## B2 AlPt (Pm3̄m)
TPSS results
formation energy per atom: -0.9 eV per atom
lab value: AlPt (P213): formation enthalpy -199.9 kJ/mol, or -1.036 eV/atom (quoted from the de Boer and Pretorius compilations)

## ordered In₀.₅Ga₀.₅S₀.₅Se₀.₅ (P6̄m2)
MACE-MPA-0+D3(BJ) (machine-learned potential) results
average volume per atom: 26 Å³ per atom

## cubic lutetium dihydride
rev-vdW-DF2 results
average volume per atom: 10 Å³ per atom
lab value: volume 10.62 Å³/atom (diffraction)

## cubic cesium lead tribromide, (111)-plane biaxial strain: +3%, cell clamped out of plane
PET-OMat-S (machine-learned potential) results
strain energy: 9.058 meV/atom
direction-averaged in-plane stress σ_ip (positive for tension): 1.050 GPa

## B₄Fe₂Mo (Immm), -1.5% axial strain in the [010] direction
GGA-PBEsol results
DOS within ~0.2 eV of E_F: 0.553 states/eV per atom
spin polarization ratio near the Fermi energy: -65.67 %
largest local spin magnetic moment μ_spin: 0.749 μB
strain energy: 1.889 meV/atom
uniaxial stress (+ tensile, − compressive): -4.402 GPa

## HgNa₄Sb₂ (R3̄m)
GGA-PBEsol results
remark: doubtful
ε_∞ (isotropic average): 7.430
polarization-averaged long-wavelength refractive index: 2.726

## F₂I₂KY (R3m)
PBE+D3(BJ) results
remark: doubtful
conduction-band effective mass: 3.68 m0

## Al₂N₄ScY (R3̄m)
GGA-PBEsol results
average volume per atom: 11 Å³ per atom